{"compound": "Pb4Bi2S7", "space_group": "#63", "method": "r²SCAN+rVV10", "volume [Å³/atom]": 26}
{"compound": "Pd5Si", "space_group": "#12", "method": "GGA-PBEsol", "volume [Å³/atom]": 14}
{"compound": "K2S2", "space_group": "P-62m", "method": "r²SCAN+rVV10", "volume [Å³/atom]": 30}
{"compound": "BiInS2", "space_group": "P21/m", "method": "r²SCAN", "volume [Å³/atom]": 27}
{"compound": "Ga2AlP3", "space_group": "#119", "method": "r²SCAN", "volume [Å³/atom]": 20}
{"compound": "Sc2Te", "space_group": "#129", "method": "r²SCAN", "volume [Å³/atom]": 23}
{"compound": "chalcopyrite LISe", "method": "HSE06", "volume [Å³/atom]": 26}
{"compound": "Sr13Mn8O30", "space_group": "#2", "method": "r²SCAN+U", "volume [Å³/atom]": 13}
{"compound": "Ir2ZrIn", "space_group": "#139", "method": "r²SCAN", "volume [Å³/atom]": 17}
{"compound": "AgCuIn2S4", "space_group": "I-4", "method": "r²SCAN", "volume [Å³/atom]": 23}
{"compound": "Sr6YIn(BO3)6", "space_group": "#148", "method": "HSE06", "volume [Å³/atom]": 13}
{"compound": "Pt3Ge4", "space_group": "#166", "method": "r²SCAN", "volume [Å³/atom]": 18}
{"compound": "CaPd3Cu2", "space_group": "P6/mmm", "method": "r²SCAN", "volume [Å³/atom]": 17}
{"compound": "LaPd2Ge2", "space_group": "I4/mmm", "method": "r²SCAN", "volume [Å³/atom]": 19}
{"compound": "GdCo4Sn6", "space_group": "#121", "method": "r²SCAN", "volume [Å³/atom]": 19}
{"compound": "InAlO2", "space_group": "R-3m", "system": "no spin", "method": "r²SCAN", "volume [Å³/atom]": 14}
{"compound": "LaCeNiPt", "space_group": "#38", "method": "r²SCAN", "volume [Å³/atom]": 24}
{"compound": "SmBN2", "space_group": "R-3c", "method": "r²SCAN", "volume [Å³/atom]": 12}
{"compound": "Zn2SiTe4", "space_group": "#121", "method": "HSE06", "volume [Å³/atom]": 31}
{"compound": "kesterite copper zinc tin sulfide", "measured": "volume 20.02 Å³/atom (293 K, diffraction)", "method": "r²SCAN", "volume [Å³/atom]": 20}
{"compound": "CaZrAs2", "space_group": "#166", "method": "r²SCAN", "volume [Å³/atom]": 23}
{"compound": "SbTeSe4", "space_group": "P2/m", "method": "r²SCAN+rVV10", "volume [Å³/atom]": 27}
{"compound": "In24VSi11S36", "space_group": "#1", "method": "r²SCAN+rVV10", "volume [Å³/atom]": 25}
{"compound": "AcIr2In2", "space_group": "#139", "method": "r²SCAN+rVV10", "volume [Å³/atom]": 23}